Simulation summary

Calculations on tetragonal ZrO2 with rSCAN yield a calculated width of the largest electronic gap close to EF of 4.544 eV and a calculated gap between the highest occupied and lowest unoccupied levels of 4.544 eV. In the lab, it shows a band gap of 5.8 eV (tetragonal).
Calculations on t-HfO2 with MACE-MPA-0 (machine-learned potential) yield a ΔHf of -3.69 eV per atom. Measurements on HfO2 (phase not stated) find a formation enthalpy of -1145 kJ/mol (298 K).
Calculations on Nb6O3Si2C [C2] with r2SCAN yield a cell volume per atom of 13.0 Å³/atom.
Calculations on an isolated sheet of Ga3Te2Se [Cm] (2L) with PBE+D3(BJ) yield an IP of 5.03 eV.
Calculations on a (10-10)-oriented surface of wurtzite GaP [P63mc] (13.4-Å-thick slab) with HSE06@PBE yield a calculated VBM–CBM gap of 2.07 eV. Experiment gives GaP (wurtzite, P63mc) a band gap of 2.13 eV (nanostructure, 4 K).
With PBEsol, we obtain for MgZnSe2 [P63mc] a ΔHf of -0.92 eV per atom.
With r2SCAN, we obtain for a neutral O vacancy (site 2 of 6) in Mg2CdZn3O6 [P3m1] (48-atom cell) a calculated width of the largest electronic gap close to EF of 1.273 eV and a calculated gap between the highest occupied and lowest unoccupied levels of 1.273 eV.
Calculations on Ta2HfC3 [P2/m] with r2SCAN yield a lattice parameter along the a axis of 5.534 Å, a b-axis lattice constant of 3.192 Å, a c lattice constant of 7.821 Å and a cell angle beta (conventional cell) of 90.13 degrees.
With PBE, we obtain for a (0 0 1)-oriented surface of monoclinic CuF2 (9.4-Å-thick slab) a surface formation energy of 0.53 J/m^2.
With PBE, we obtain for a (0 1 0)-oriented surface of MoW [Cmmm] (11.2-Å-thick slab) an average nearest-neighbor distance ⟨dNN⟩ of 2.684 Å, a film thickness measured between the outermost atomic centers of 8.803 Å and a closest atom–atom distance of 2.666 Å.
Calculations on In4La3Cl [I4/mcm] with WC yield a density of states within about 0.4 eV of the Fermi energy of 0.452 states/eV per atom.
With r2SCAN, we obtain for a V_Zn^× center in B2 AuZn [Pm-3m] (calculated in a cell of 32 atoms) an average outward breathing displacement of the defect's nearest neighbours of -0.044 Å and a max. displacement of host atoms of 0.044 Å.